When AuSbS2 (space group P-1) is calculated with r2SCAN+rVV10 shifted to the HSE06 gap, the index of refraction at 589 nm along a principal axis tilted 43° from a is 2.97, the index of refraction at 589 nm along a principal axis tilted 40° from b is 3.29 and the refractive index at 589 nm at 33° to the c axis is 3.86. When monoclinic silver rhodium fluoride Ag$_3$RhF$_6$ (space group P2$_1$/c, No. 14) is calculated with r2SCAN shifted to the HSE06 gap, the refractive index at 589 nm at 21° to the c axis is 1.85, the index of refraction at 589 nm along a principal axis tilted 11° from a is 1.86 and the refractive index along the b axis at 589 nm is 1.89. As measured, AlPO4 (P3121) has a refractive index of 1.524 (powder, at 589 nm, in the basal plane, grain immersion in white light). As measured, AlPO4 (berlinite, P3121) has a refractive index of 1.53 (single crystal, at 589 nm, along c, synthetic). We ran r2SCAN shifted to the HSE06 gap on orthorhombic AlPO$_4$ (space group Cmcm, No. 63) and found that its refractive index along the a axis at 589 nm is 1.66, its refractive index along the b axis at 589 nm is 1.66 and its n (E ∥ c, λ = 589 nm) is 1.68. We ran r2SCAN+rVV10 shifted to the HSE06 gap on rhombohedral Rb$_3$VTeSe$_3$ (space group R3m, No. 160) and found that its ordinary-ray index of refraction at a wavelength of 589 nm is 2.97 and its n (E ∥ c, λ = 589 nm) is 3.01. When monoclinic thallium titanium chloride TlTi$_2$Cl$_6$ (space group C2/m, No. 12) is calculated with r2SCAN+U+rVV10 shifted to the HSE06 gap, the refractive index along the b axis at 589 nm is 1.33, the refractive index (589 nm, nearly ⊥ bc plane) is 1.91 and the refractive index at 589 nm at 7° to the c axis is 1.98. When monoclinic sodium nickel manganese oxide Na$_2$NiMn$_2$O$_6$ (space group C2/m, No. 12) is calculated with r2SCAN+U shifted to the HSE06 gap, the refractive index n for 589 nm light polarised normal to (001) is 2.07, the refractive index along the a axis at 589 nm is 2.39 and the refractive index along the b axis at 589 nm is 2.40. When Li2Ti6O13 (space group C2/m) is calculated with r2SCAN shifted to the HSE06 gap, the index of refraction at 589 nm along a principal axis tilted 3° from a is 2.11, the refractive index along the b axis at 589 nm is 2.11 and the n (λ = 589 nm, E nearly ⊥ ab) is 2.21. We ran r2SCAN+rVV10 shifted to the HSE06 gap on monoclinic C$_{10}$H$_{16}$O (space group P2$_1$, No. 4) and found that its index of refraction at 589 nm along a principal axis tilted 3° from a is 1.61, its refractive index along the b axis at 589 nm is 1.63 and its n (λ = 589 nm, E nearly ⊥ ab) is 1.63. We ran r2SCAN shifted to the HSE06 gap on Ra2Cu2US5 (space group C2/m) and found that its index of refraction at 589 nm along a principal axis tilted 16° from a is 2.53, its refractive index at 589 nm at 10° to the c axis is 2.79 and its refractive index along the b axis at 589 nm is 3.10. When CaSn2I6 (space group R-3m) is calculated with r2SCAN+rVV10 shifted to the HSE06 gap, the ordinary-ray index of refraction at a wavelength of 589 nm is 2.67 and the n (E ∥ c, λ = 589 nm) is 2.58. We ran r2SCAN shifted to the HSE06 gap with spin–orbit coupling on BiZrNbO6 (space group P-31c) and found that its ordinary-ray index of refraction at a wavelength of 589 nm is 2.47 and its n (E ∥ c, λ = 589 nm) is 2.41. We ran r2SCAN shifted to the HSE06 gap on tetragonal PrBiO$_2$Cl$_2$ (space group P4mm, No. 99) and found that its ordinary-ray index of refraction at a wavelength of 589 nm is 2.26 and its n (E ∥ c, λ = 589 nm) is 2.18. We ran r2SCAN+rVV10 shifted to the HSE06 gap on trigonal lead yttrium iodide PbY$_2$I$_2$ (space group P$\bar{3}$m1, No. 164) and found that its ordinary-ray index of refraction at a wavelength of 589 nm is 1.63 and its n (E ∥ c, λ = 589 nm) is 3.43. We ran r2SCAN shifted to the HSE06 gap on monoclinic lanthanum palladium scandium oxide La$_2$PdScO$_6$ (space group C2/m, No. 12) and found that its refractive index along the b axis at 589 nm is 2.33, its refractive index at 589 nm at 4° to the c axis is 2.41 and its refractive index (589 nm, nearly ⊥ bc plane) is 2.69. When CsTb2Ag3Se5 (space group Cmcm) is calculated with r2SCAN+rVV10 shifted to the HSE06 gap, the refractive index along the a axis at 589 nm is 2.94, the refractive index along the b axis at 589 nm is 2.89 and the n (E ∥ c, λ = 589 nm) is 3.02. We ran r2SCAN+rVV10 shifted to the HSE06 gap on trigonal TlPbSCl (space group P3m1, No. 156) and found that its ordinary-ray index of refraction at a wavelength of 589 nm is 2.85 and its n (E ∥ c, λ = 589 nm) is 2.91. When triclinic C$_{22}$H$_{24}$N$_2$O$_6$S (space group P1, No. 1) is calculated with r2SCAN+rVV10 shifted to the HSE06 gap, the index of refraction at 589 nm along a principal axis tilted 34° from a is 1.58, the index of refraction at 589 nm along a principal axis tilted 50° from b is 1.83 and the index of refraction at 589 nm along a principal axis tilted 41° from b is 1.87. Experimentally, Mg3(PO4)2 (P21/c) has a refractive index of 1.559 (farringtonite, at 589 nm, greatest principal value, natural mineral). We ran r2SCAN shifted to the HSE06 gap on chopinite Mg$_3$(PO$_4$)$_2$ and found that its index of refraction at 589 nm along a principal axis tilted 35° from a is 1.58, its refractive index at 589 nm at 35° to the c axis is 1.61 and its refractive index along the b axis at 589 nm is 1.61. We ran r2SCAN+rVV10 shifted to the HSE06 gap on monoclinic strontium protactinium chloride Sr$_2$PaCl$_8$ (space group C2/m, No. 12) and found that its refractive index along the b axis at 589 nm is 1.69, its n (λ = 589 nm, E nearly ⊥ ab) is 1.71 and its index of refraction at 589 nm along a principal axis tilted 6° from a is 1.74. We ran r2SCAN shifted to the HSE06 gap with spin–orbit coupling on BaBiAlSe4 (space group P21/m) and found that its refractive index along the b axis at 589 nm is 3.19, its n (E ∥ c, λ = 589 nm) is 3.75 and its n(589 nm) for E ⊥ bc is 3.86. We ran r2SCAN+U shifted to the HSE06 gap on monoclinic Ba$_2$CuMgCr$_2$F$_{14}$ (space group C2/c, No. 15) and found that its index of refraction at 589 nm along a principal axis tilted 15° from a is 1.53, its refractive index along the b axis at 589 nm is 1.54 and its refractive index at 589 nm at 17° to the c axis is 1.54. When MgCdS2 (space group C2/m) is calculated with r2SCAN shifted to the HSE06 gap, the refractive index (589 nm, nearly ⊥ bc plane) is 2.57, the refractive index along the b axis at 589 nm is 2.59 and the refractive index at 589 nm at 7° to the c axis is 2.61. We ran r2SCAN+rVV10 shifted to the HSE06 gap on monoclinic CuSO$_3$ (space group C2/m, No. 12) and found that its refractive index at 589 nm at 6° to the c axis is 1.96, its refractive index (589 nm, nearly ⊥ bc plane) is 2.21 and its refractive index along the b axis at 589 nm is 2.26. We ran r2SCAN+rVV10 shifted to the HSE06 gap on C19H20O4 (space group P1) and found that its refractive index at 589 nm at 42° to the c axis is 1.58, its index of refraction at 589 nm along a principal axis tilted 28° from a is 1.74 and its index of refraction at 589 nm along a principal axis tilted 38° from b is 1.84.